Computed values

PET-OMAD-S (machine-learned potential) predicts that ScLuS3 (Pnma) has a volume of 21 Å³ per atom.

SevenNet-0 (machine-learned potential) gives orthorhombic PdPt₅AlIn (Immm) a volume of 16 Å³ per atom.

PBEsol predicts that orthorhombic Ce₂Cu₂O₂TeS (Imma) has a volume of 17 Å³ per atom.

EAM (force field) predicts that Ta4Mo3 (C2/m) has a volume of 17 Å³ per atom.

MACE-MPA-0 (machine-learned potential) predicts that monoclinic Na₂MgZrSe₄ (P2/m) has a volume of 24 Å³ per atom.

rVV10 predicts that triclinic TiTe₃ (titanium tritelluride) (P1̄) has a volume of 28 Å³ per atom.

HSE06 gives orthorhombic Pd₃PtCu₂Al₂ (Fmm2) a volume of 14 Å³ per atom.

PBEsol gives orthorhombic Ca₅Ga₂N₄ (Cmce) a volume of 17 Å³ per atom.

PBEsol gives cubic Ba₂ZnSn (Fm3̄m) a volume of 35 Å³ per atom.

SevenNet-0 (machine-learned potential) gives monoclinic OsRuRh₈ (P2/m) a volume of 14 Å³ per atom.

r²SCAN+rVV10 gives Pd3Cu (Pm-3m) a volume of 14 Å³ per atom.

PBEsol gives tetragonal YCu₄Al₂ (I4/mmm) a volume of 15 Å³ per atom.

r²SCAN predicts that orthorhombic La₂PdPtPAsO₂ (Pmm2) has a volume of 18 Å³ per atom.

SevenNet-l3i5 (machine-learned potential) gives triclinic Ag₈Si₃GeS₁₂ (P1) a volume of 22 Å³ per atom.

In experiments on LiAlO2 (P41212), the volume is 10.52 Å³/atom (diffraction). rigid-ion Morse (force field) predicts that δ-lithium aluminate has a volume of 8 Å³ per atom.

In the lab, CsCuO (Ama2) shows a volume of 25.60 Å³/atom (diffraction). r²SCAN predicts that tetragonal CsCuO (I4/mmm) has a volume of 24 Å³ per atom.